DFT results

According to HSE, monoclinic InSbSe (#6) has a calculated minimum direct energy gap of 1.67 eV.
According to HSE, cubic BaSrMgWO₆ (#216) has a calculated minimum direct energy gap of 4.41 eV.
At the HSE level, BiAsO4 (I41/a) shows a calculated minimum direct energy gap of 4.57 eV.
According to HSE, orthorhombic ordered Mg₀.₈Hg₀.₂S (#36) has a calculated minimum direct energy gap of 3.33 eV.
At the HSE level, monoclinic Zn₄V₂O₉ (#4) shows a calculated minimum direct energy gap of 4.01 eV.
According to HSEsol, orthorhombic Cu₂CdSnTe₂Se₂ (#42) has a calculated minimum direct energy gap of 0.51 eV, a calculated SOC-corrected band gap of 0.39 eV, a mass density of 6.03 g/cc and an E_hull (compound itself excluded from the hull) of 18 meV atom⁻¹.
According to r²SCANh, huntite-type yttrium gallium borate has a calculated minimum direct energy gap of 6.85 eV, a calculated SOC-corrected band gap of 6.61 eV, a mass density of 4.66 g/cc and an E_hull (compound itself excluded from the hull) of 5 meV atom⁻¹.
At the HSE level, beta-tin selenide shows a calculated minimum direct energy gap of 0.72 eV. Experimentally, SnSe (orthorhombic layered, Pnma) has a smallest direct gap of 1.06 eV (single crystal, 300 K, spectroscopic ellipsometry).
At the r²SCAN+U level, LuVO₃ perovskite shows a calculated minimum direct energy gap of 1.05 eV.
At the HSE level, orthorhombic YWB₄ (#55) shows a calculated minimum direct energy gap of 0.55 eV.
According to HSE, orthorhombic SiTe₂ (silicon ditelluride) (#72) has a calculated minimum direct energy gap of 0.89 eV.
At the HSE level, chalcopyrite magnesium silicon phosphide shows a calculated minimum direct energy gap of 1.96 eV. Experiment gives it a band gap of 2.34 eV (chalcopyrite, UV-vis-NIR transmittance).
According to HSE, rhombohedral ZnGa₄As₄S (#160) has a calculated minimum direct energy gap of 1.50 eV.
At the HSE level, kesterite Cu₂ZnSiTe₄ shows a calculated minimum direct energy gap of 1.44 eV. When Cu2ZnSiTe4 (stannite, I-42m) is measured, the band gap is 1.47 eV (300 K, direct).
According to HSE, ZnAl2Te4 (I-4) has a calculated minimum direct energy gap of 2.53 eV.
According to HSE, thortveitite-type magnesium pyroarsenate (#12) has a calculated minimum direct energy gap of 5.52 eV and a calculated SOC-corrected band gap of 5.52 eV.
At the HSE level, orthorhombic SiAs₂ (silicon diarsenide) (#62) shows a calculated minimum direct energy gap of 1.78 eV and a calculated SOC-corrected band gap of 1.77 eV.
At the HSE level, monoclinic Pb₂CrO₅ (basic lead chromate) (#12) shows a calculated minimum direct energy gap of 3.01 eV.
At the HSE level, Dy2TeSe2 (Immm) (remark: 4f levels left out) shows a calculated minimum direct energy gap of 2.59 eV.
According to HSE, hexagonal Cs₂SnGe₃O₉ (#176) has a calculated minimum direct energy gap of 4.88 eV and a calculated SOC-corrected band gap of 4.70 eV.
According to r²SCAN0, cubic double perovskite barium magnesium tungstate has a calculated minimum direct energy gap of 5.55 eV, a mass density of 7.31 g/cc and an E_hull (compound itself excluded from the hull) of -52 meV atom⁻¹.
At the HSE level, orthorhombic Bi₃AlS₆ (#36) shows a calculated minimum direct energy gap of 2.37 eV.
According to HSE06+D3, Al2GeSe (I-42d) has a calculated minimum direct energy gap of 1.95 eV, a calculated SOC-corrected band gap of 1.73 eV, a mass density of 3.72 g/cc and an E_hull (compound itself excluded from the hull) of 46 meV atom⁻¹.
At the r²SCANh level, scheelite-type lead tungstate (#88) shows a calculated minimum direct energy gap of 4.51 eV, a mass density of 8.40 g/cc and an E_hull (compound itself excluded from the hull) of -65 meV atom⁻¹. Measurements on PbWO4 (I41/a) find a band gap of 4.7 eV (thermoluminescence and photocurrent) and a density of 8.28 g/cm³ (tetragonal).
According to HSE, CrO2 (Pnma) has a calculated minimum direct energy gap of 0.80 eV.
According to HSE, tetragonal LiZn₂InS₄ (#121) has a calculated minimum direct energy gap of 3.27 eV and a calculated SOC-corrected band gap of 3.24 eV.
At the HSE06+D3 level, gamma-gallium selenide (#160) shows a calculated minimum direct energy gap of 1.81 eV, a mass density of 5.21 g/cc and an E_hull (compound itself excluded from the hull) of -85 meV atom⁻¹. In experiments on it, the band gap is 2.0 eV. In experiments on GaSe (hexagonal), the density is 5.03 g/cm³ (300 K).
At the HSE level, orthorhombic Rb₂Te₂ (#55) shows a calculated minimum direct energy gap of 1.73 eV.
At the HSE level, tetragonal TiGeO₄ (#113) shows a calculated minimum direct energy gap of 3.30 eV, a calculated SOC-corrected band gap of 3.30 eV, a mass density of 5.21 g/cc and an E_hull (compound itself excluded from the hull) of 57 meV atom⁻¹.
At the HSE level, Ca6SnO8 (Fm-3m) shows a calculated minimum direct energy gap of 4.94 eV, a calculated SOC-corrected band gap of 4.92 eV, a mass density of 3.75 g/cc and an E_hull (compound itself excluded from the hull) of 3 meV atom⁻¹.
According to HSE, monoclinic Al₂Te₃ (aluminum telluride) (#9) has a calculated minimum direct energy gap of 2.24 eV. Experiment gives Al2Te3 (hexagonal, P63mc) a band gap of 2.2 eV.
According to HSE, tetragonal Sr₂ZrO₄ (#138) has a calculated minimum direct energy gap of 5.01 eV.